Calculated properties

crystal & space group & system & functional & remark & result & observed \\
\hline
FeVAs2 & P-3m1 & - & PET-OMat-S (machine-learned potential) & - & lowest optical phonon frequency at Γ (imaginary shown as negative) 182.7 cm^-1 & - \\
AuCu3-type ScPd3 & - & - & DFT (r2SCAN) & - & compression modulus 161 GPa & - \\
Pt2SSe3 & P-3m1 & P-3m1 order with 12% unlike pairs & PBE+D3(BJ) & - & E_form -0.39 eV atom⁻¹ & - \\
Cd2MnZnTe4 & Cm & - & SevenNet-0+D3(BJ) (machine-learned potential) & - & atomic volume 31.7 Å³ per atom & - \\
MoSSe & P-6m2 & +2.25% [11-20]/[1-100] shear strain & PBE+rVV10L & - & calculated minimum direct energy gap 0.799 eV & - \\
PbZnSSe & P3m1 & - & PBE+D3(BJ) & doubtful: the gap is so narrow that the bands may be inverted & electron effective mass 0.11 m_e & - \\
ordered Hg0.25Zn0.75S & P3m1 & under biaxial strain of +1.5% in the (0001) plane, other dimensions fixed & DFT (PBE) & - & direction-averaged hole mass m_h (harmonic mean) 0.391 m_e; strain energy per atom 3.916 meV/atom; average in-plane stress (σ_xx + σ_yy)/2 (tensile > 0) 2.012 GPa & - \\
Hf3Nb4C3N4 & Cm & - & DFT-LDA & doubtful: it includes the strain energy of another functional's geometry & E_form -1.35 eV atom⁻¹ & - \\
Li6InAuS4 & R-3 & - & PET-OMat-S (machine-learned potential) & - & atomic volume 19.0 Å³ per atom & - \\
Hf4Pt3NiGe4 & R3m & - & SCAN & - & atomic volume 18.1 Å³ per atom & - \\
ScPO4 & P3121 & under 15 GPa pressure & DFT (PBE) & - & atomic volume 9.8 Å³ per atom & ScPO4 (I41/amd) at ambient pressure: volume = 10.43 Å³/atom (diffraction) \\
HfZrS4 & P4/nbm & - & MS2 & - & electron effective mass 0.55 m_e & - \\
GaSbSe2Te & - & two-dimensional structure, biaxial strain ε_∥ = +3% & HSE06@PBE & doubtful & CBM depth below vacuum 5.22 eV & - \\
Li2TaVO6 & R-3 & - & DFT (PBE) & - & lowest optical phonon frequency at Γ (imaginary shown as negative) -249.0 cm^-1 & - \\
In2B3N3As2 & R3m & under 3 GPa pressure & r²SCAN+rVV10 & - & atomic volume 12.5 Å³ per atom & - \\
rocksalt SrO & Fm-3m & -2% uniaxial deformation along [001] & SCAN & - & atomic volume 17.0 Å³ per atom & unstrained SrO (Fm-3m): volume = 14.99 Å³/atom (diffraction) \\
Ba2TiTaO6 & P4/mmm & - & DFT (PBE) & - & a 4.073 angstrom; lattice constant c 8.169 angstrom; volumetric mass density 7.345 g/cc; ⟨d_NN⟩ 2.184 angstrom; minimum first-shell distance around Ta 2.015 angstrom; longest center-to-vertex distance in the Ta coordination polyhedron 2.037 angstrom & - \\
NaS & Pm-3m & - & revPBE & doubtful: it includes the strain energy of another functional's geometry & ΔE relative to P63/mmc 358.4 meV/atom & - \\
Ca4PSbO & I4mm & under biaxial strain of +1.6% in the (001) plane, other dimensions fixed & PBE+D3(BJ) & - & direction-averaged hole mass m_h (harmonic mean) 0.325 m_e; strain energy per atom 5.329 meV/atom; average in-plane stress (σ_xx + σ_yy)/2 (tensile > 0) 2.180 GPa & - \\
ordered InCl0.5Br0.5 & - & two-dimensional structure, biaxial strain ε_∥ = +2% & DFT (PBE) & - & electron effective mass 0.34 m_e & - \\
SbSCl & Pnma & - & DFT-LDA & - & atomic volume 22.9 Å³ per atom & - \\
HfSi2N4 & R3m & -2% biaxial strain in the (11-20) plane & GFN1-xTB (tight binding) & - & direction-averaged hole mass m_h (harmonic mean) 1.754 m_e; strain energy per atom 8.567 meV/atom; average in-plane stress (σ_xx + σ_yy)/2 (tensile > 0) -6.866 GPa & - \\
Ti2AlN & P63/mmc & -0.5% biaxial strain in the (10-10) plane & DFT (r2SCAN) & - & density of states within about 0.2 eV of the Fermi energy 0.443 states/eV per atom & - \\
ordered Sn0.5Ge0.5O2 & I-4 & in the SnSiO4 lattice & PBE+D3 & - & calculated E_gap 2.75 eV & - \\
NbPt3S6Se2 & P2/m & - & PBE+D3(BJ) & - & a 5.163 angstrom; b-axis length 3.567 angstrom; lattice constant c 12.20 angstrom; volumetric mass density 7.605 g/cc; ⟨d_NN⟩ 2.432 angstrom; interaxial angle β in the conventional cell 90.29 deg & - \\
ordered Hf0.25Zr0.75O2 & Cmmm & under 2 GPa pressure & DFT (PBEsol) & doubtful & direction-averaged hole mass m_h (harmonic mean) 0.699 m_e & - \\
BaFe2HfO6 & R32 & - & PET-OMat-S (machine-learned potential) & not the ground state; without LO-TO splitting & highest phonon wavenumber at q = 0 (without LO–TO splitting) 687 cm^-1 & - \\
Ag4CuAl5 & P-6m2 & -0.75% uniaxial strain along [0001] & DFT-LDA & - & density of states within about 0.2 eV of the Fermi energy 0.266 states/eV per atom & - \\
GaLuO3 & C2/m & - & DFT (PBE) & - & mean bond length between the Lu site and its 6 nearest neighbours 2.223 angstrom & - \\
hexagonal AgNiO2 & P63/mmc & - & DFT (PBE) & - & volumetric mass density 7.045 g/cc; ⟨d_NN⟩ 2.002 angstrom; a 2.962 angstrom; lattice constant c 12.32 angstrom; mean bond length between the Ni site and its 6 nearest neighbours 1.965 angstrom & a = 2.937, c = 12.237 Å (powder) \\
GaGe2SbS5 & P3m1 & - & rev-vdW-DF2 & - & volumetric mass density 4.423 g/cc; ⟨d_NN⟩ 2.607 angstrom; a 3.767 angstrom; lattice constant c 15.19 angstrom; average S-site bond length (first coordination sphere) 2.675 angstrom & - \\
CuSbPBr & P3m1 & - & MACE-MPA-0+D3(BJ) (machine-learned potential) & without LO-TO splitting & highest phonon wavenumber at q = 0 (without LO–TO splitting) 232 cm^-1 & - \\